Computed values

hexagonal Ni₂AsSb in P6̄m2 (uniaxially strained by -1.5% along [112̄0]) was studied in GGA-PBEsol, where its density of states N(E) averaged over approximately EF ± 0.2 eV equals 0.513 states/eV per atom, its average band velocity magnitude at EF equals 5.858 10⁵ m/s, its strain energy Es equals 1.340 meV/atom and its tension-positive uniaxial stress equals -1.791 GPa.
A15 Mo3Ga in Pm-3n (at 4.5 GPa) was studied in GGA-PBE, where its density of states N(E) averaged over approximately EF ± 0.2 eV equals 0.459 states/eV per atom.
Within GGA-PBE, hexagonal MoZrN₂ in P6̄m2 is found to have a density of states N(E) averaged over approximately EF ± 0.2 eV of 0.410 states/eV per atom and an average band velocity magnitude at EF of 2.535 10⁵ m/s.
cubic CoMoSi in F4̄3m (constrained to the HfCoSi lattice) was studied in GGA-PBE, where its density of states N(E) averaged over approximately EF ± 0.2 eV equals 1.326 states/eV per atom, its average band velocity magnitude at EF equals 1.599 10⁵ m/s and its maximum spin magnetic moment on a single atom equals 0.412 Bohr magnetons.
orthorhombic TaRuO₄ in Cmmm was studied in r²SCAN, where its density of states N(E) averaged over approximately EF ± 0.2 eV equals 0.558 states/eV per atom.
Within r²SCAN+rVV10, monoclinic Pt₄GeSi₃ in Pm (constrained to the Ni₄GeSi₃ lattice) is found to have a density of states N(E) averaged over approximately EF ± 0.2 eV of 0.178 states/eV per atom.
Within GGA-PBE, Ti in P6/mmm is found to have a density of states N(E) averaged over approximately EF ± 0.2 eV of 0.984 states/eV per atom, a free-carrier plasma energy averaged over all directions of 2.966 eV, an intraband plasma frequency ωp (E ∥ ab) of 2.940 eV, a c-axis Drude plasma frequency of 3.018 eV, a ρ × λ (directional average) of 15.86 10⁻¹⁶ Ω m² and a ρλ figure of merit for basal-plane transport of 15.29 10⁻¹⁶ Ω m². Experiment gives Ti (P63/mmc) a plasma energy of 2.52 eV (Drude fit by eye to infrared optical constants).
tetragonal IrRuSi₄ in P4/mmm was studied in GGA-PBEsol, where its density of states N(E) averaged over approximately EF ± 0.2 eV equals 0.564 states/eV per atom.
orthorhombic TaVO₄ in Cmmm (biaxial ε∥ = +1%, (100) plane) was studied in GGA-PBE, where its density of states N(E) averaged over approximately EF ± 0.2 eV equals 0.548 states/eV per atom, its spin polarization near the Fermi level equals 97.41 %, its maximum spin magnetic moment on a single atom equals 1.785 Bohr magnetons, its strain energy Es equals 3.112 meV/atom and its mean in-plane stress σ∥ (positive = tensile) equals 4.342 GPa.
Within DFT-LDA, orthorhombic NiSBr in Pmmn is found to have a density of states N(E) averaged over approximately EF ± 0.2 eV of 0.595 states/eV per atom.
Within revPBE, rhombohedral CoPtO₂ in R3̄m ((112̄0) in-plane biaxial strain of +1.5%, no out-of-plane cell relaxation) is found to have a density of states N(E) averaged over approximately EF ± 0.2 eV of 0.201 states/eV per atom and an average band velocity magnitude at EF of 5.493 10⁵ m/s.
Within GGA-PBE, cubic Zr₂NdNaO₆ in Fm3̄m (external pressure of 20 GPa) is found to have a density of states N(E) averaged over approximately EF ± 0.2 eV of 0.811 states/eV per atom, a spin polarization near the Fermi level of 94.35 % and a maximum spin magnetic moment on a single atom of 2.931 Bohr magnetons.
monoclinic Nb₂SrC₂ in P2/m ((010) in-plane biaxial strain of +2%, no out-of-plane cell relaxation) was studied in BLYP, where its density of states N(E) averaged over approximately EF ± 0.2 eV equals 0.595 states/eV per atom, its strain energy Es equals 13.03 meV/atom and its mean in-plane stress σ∥ (positive = tensile) equals 5.303 GPa.
Within WC, cubic GaCdPtLi in F4̄3m is found to have a density of states N(E) averaged over approximately EF ± 0.2 eV of 0.291 states/eV per atom and an average band velocity magnitude at EF of 10.91 10⁵ m/s.
monoclinic PtNbSe₂Te₂ in P2/m (external pressure of 0.5 GPa) was studied in r²SCAN+rVV10, where its density of states N(E) averaged over approximately EF ± 0.2 eV equals 0.684 states/eV per atom.
tetragonal Al₃Ge₂ in P4/mbm was studied in GGA-PBEsol (remark: doubtful), where its density of states N(E) averaged over approximately EF ± 0.2 eV equals 0.364 states/eV per atom.